First-principles data

DFT-LDA predicts that the (100) surface of Mg4ZnO5 (space group C2/m) (17.2 Å film) (remark: doubtful: the gap is so narrow that the bands may be crossed or inverted) has a calculated band gap of 0.10 eV. GGA-PBEsol gives a (110)-oriented ScHfCu2 surface (space group P4/mmm) (11.3 Å slab) a calculated band gap of 0.00 eV. r²SCAN predicts that a two-dimensional (2D) nanosheet of GeTiO3 (space group R-3) (number of layers: 2) (remark: doubtful: the cells may differ in a second way, such as a distortion that only some of them made, so their differences needn't come from the stated change) has a calculated band gap of 1.39 eV. HSE06@PBE gives WTeMoO9 (space group Amm2) a calculated band gap of 2.69 eV. GW (G₀W₀@PBE) predicts that zinc-blende AlP (space group F-43m) has a calculated band gap of 2.22 eV. Experimentally, it has a band gap of 2.5 eV (4 K, excitonic edge of the indirect gap). GLLB-SC predicts that a two-dimensional (2D) nanosheet of ZrSSe (space group P3m1) (number of layers: 3) has a calculated band gap of 1.40 eV. In the lab, bulk ZrSSe (alloy, P-3m1) shows a band gap of 1.32 eV (optical absorption). HSE predicts that K2AuSb (space group Cmcm) has a calculated band gap of 1.54 eV. GGA-PBE predicts that Na2Mg2SbAs (space group Pmma) has a calculated band gap of 1.05 eV.